Simulation summary

C₁₁H₉CeN₂O₇ (P1̄) / r²SCAN+rVV10 / incompressibility 27 GPa
BaCo₂(PO₄)₂ (P2₁/c) / r²SCAN+U / incompressibility 65 GPa
kaolinite (Al₂Si₂O₅(OH)₄) / r²SCAN+rVV10 / incompressibility 69 GPa [experiment: bulk modulus = 66.39 GPa (powder, synchrotron X-ray diffraction in a diamond anvil cell to 3 GPa)]
zinc indium ruthenium oxide (Zn₂InRuO₆) (C2/c) / DFT-r2SCAN / incompressibility 158 GPa
Ba₃AlSb₂O₉ (P3̄m1) / DFT-r2SCAN / incompressibility 155 GPa
calcium magnesium nitride (Ca₂MgN) (R3̄m) / DFT-r2SCAN / incompressibility 36 GPa
magnesium platinum boride (Mg₈Pt₄B) (Fd3̄m) / DFT-r2SCAN / incompressibility 93 GPa
La5Sn2O12 (C2/m) / DFT-r2SCAN / incompressibility 133 GPa
C₄H₁₂Cl₄FeP (P6₃mc) / r²SCAN+rVV10 / incompressibility 9 GPa
palladium selenide (Pd₃Se₂) (R32) / DFT-r2SCAN / incompressibility 98 GPa
Zr6Sn2Si (P-62m) / DFT-r2SCAN / incompressibility 118 GPa
ferruccite (NaBF₄) (Cmcm) / DFT-r2SCAN / incompressibility 29 GPa
olivine-type NaErGeO₄ / DFT-r2SCAN / incompressibility 101 GPa
Y₄SbTe₃ (I4/mmm) / r²SCAN+rVV10 / incompressibility 67 GPa
TaAgZn2 (P4/mmm) / DFT-r2SCAN / incompressibility 137 GPa
scandium rhodium germanide (Sc₆Rh₅Ge) (Immm) / DFT-r2SCAN / incompressibility 137 GPa